{"compound": "Cd4 O4 P1 Y1", "space_group": "P4/mmm, no. 123", "system": "+1.6% biaxial strain in the (001) plane", "method": "DFT-PBE", "unit cell dimension a [Å]": 4.732, "lattice parameter c [Å]": 7.722, "crystal density [g cm⁻³]": 6.084, "mean nearest-neighbor separation [Å]": 2.328, "minimum first-shell distance around O [Å]": 2.223, "longest center-to-vertex distance in the O coordination polyhedron [Å]": 2.367}
{"compound": "LiMgBi", "space_group": "P4/nmm", "method": "DFT-r2SCAN", "wavenumber of the lowest-lying optical phonon at the Brillouin zone centre (negative if imaginary) [cm-1]": 51.27}
{"compound": "TaWO₄ (tantalum tungsten oxide)", "space_group": "Cmmm, no. 65", "method": "DFT-PBE", "formation energy from the elements [eV atom⁻¹]": -2.19}
{"compound": "WMoS4", "system": "sheet", "method": "DFT-r2SCAN", "remark": "doubtful: the gap is so narrow that the bands may be crossed or inverted", "calculated smallest direct gap [eV]": 0.061}
{"compound": "As1 Br1 Cd2", "space_group": "P3m1, no. 156", "method": "DFT-HSE06", "calculated electronic band gap [eV]": 0.00}
{"compound": "TiHf₂NbO₈ (titanium hafnium niobium oxide)", "space_group": "Cmm2, no. 35", "method": "DFT-PBEsol", "remark": "doubtful", "electronic density of states near the Fermi level (within about 0.4 eV) [states/eV per atom]": 0.327, "spin polarisation of the electronic states near the Fermi level [%]": 58.36}
{"compound": "Na₃LiI₄ (sodium lithium iodide)", "space_group": "P4̄3m, no. 215", "method": "DFT-PBE", "calculated electronic band gap [eV]": 3.91}
{"compound": "As1 Ca3 Sb1", "space_group": "Pmm2, no. 25", "system": "-1% biaxial strain in the (001) plane", "method": "vdW-DF-cx", "E(ε) − E(0) [meV per atom]": 1.481, "mean in-plane normal stress in the tension-positive convention [GPa]": -0.680}
{"compound": "alpha-LiFeO2-type lithium indium oxide", "system": "+1.2% biaxial strain in the (001) plane", "method": "DFT-PBE", "static dielectric constant": 29.4}
{"compound": "PdNiGe₂ (palladium nickel germanide)", "space_group": "Pmn2₁, no. 31", "method": "DFT-PBEsol", "V/N [Å^3/atom]": 14.6}
{"compound": "Ge3 Ni2 Pd2 Si1", "space_group": "Pm, no. 6", "method": "MACE-MPA-0 (machine-learned potential)", "formation energy from the elements [eV atom⁻¹]": -0.40}
{"compound": "wurtzite BeTe", "space_group": "P63mc", "method": "PET-OMat-S (machine-learned potential)", "V/N [Å^3/atom]": 22.7}
{"compound": "ScIn2GaO6", "space_group": "R3", "system": "-1.2% biaxial strain in the (0001) plane", "method": "DFT (LDA)", "calculated smallest direct gap [eV]": 2.650}
{"compound": "HfSi5C4Ge2", "space_group": "Pmm2", "method": "DFT-PBE", "electronic density of states near the Fermi level (within about 0.4 eV) [states/eV per atom]": 0.183}
{"compound": "Cd4 Se3 Te3 Zn2", "space_group": "Cm, no. 8", "system": "-3.6% uniaxial strain along [010]", "method": "DFT-PBE", "longest center-to-vertex distance in the Zn coordination polyhedron [Å]": 2.683, "mean ε_trans [%]": 1.095}
{"compound": "La₆CdInC₂ (lanthanum cadmium indium carbide)", "space_group": "P4/mmm, no. 123", "method": "MACE-MPA-0 (machine-learned potential)", "formation energy from the elements [eV atom⁻¹]": -0.28}
{"compound": "Mn₂Te₃ (manganese telluride)", "space_group": "R3̄, no. 148", "method": "revTPSS", "remark": "doubtful: it includes the strain energy of another functional's geometry", "formation energy from the elements [eV atom⁻¹]": -0.16}
{"compound": "NaBiTi₂O₆ (sodium bismuth titanate)", "space_group": "P4mm, no. 99", "system": "+1.5% biaxial strain in the (001) plane", "method": "PW91", "E(ε) − E(0) [meV per atom]": 1.672, "mean in-plane normal stress in the tension-positive convention [GPa]": 1.484}
{"compound": "cubic barium titanate", "system": "+2% uniaxial strain along [001]", "method": "WC", "remark": "doubtful", "hole conductivity effective mass (directional harmonic mean) [m_e]": 1.161}
{"compound": "AuBiCl₄ (gold bismuth chloride)", "space_group": "Cmmm, no. 65", "system": "at 3 GPa", "method": "SevenNet-0+D3(BJ) (machine-learned potential)", "V/N [Å^3/atom]": 26.8}
{"compound": "Zr₅AgSb₃ (zirconium silver antimonide)", "space_group": "P6₃/mcm, no. 193", "system": "-0.8% uniaxial strain along [11-20]", "method": "DFT-PBE", "electronic density of states near the Fermi level (within about 0.4 eV) [states/eV per atom]": 0.656, "E(ε) − E(0) [meV per atom]": 0.787, "uniaxial stress (tension positive) [GPa]": -1.425}
{"compound": "NaAgBr₂ (sodium silver bromide)", "space_group": "P3m1, no. 156", "method": "DFT-PBE", "average electron effective mass [m_e]": 0.29}
{"compound": "Cs2SnGeI6", "space_group": "P4/m", "system": "-1% uniaxial strain along [100]", "method": "HSE06@PBE", "calculated smallest direct gap [eV]": 0.646, "measured": "Cs2SnGeI6 (alloy, R3m): band gap = 1.5 eV (film, optical absorption)"}
{"compound": "SnF₂ (stannous fluoride)", "space_group": "P4₁2₁2, no. 92", "system": "started as P41212", "method": "PET-OMAD-S (machine-learned potential)", "V/N [Å^3/atom]": 17.5, "measured": "SnF2 (P212121): volume = 18.11 Å³/atom (diffraction)"}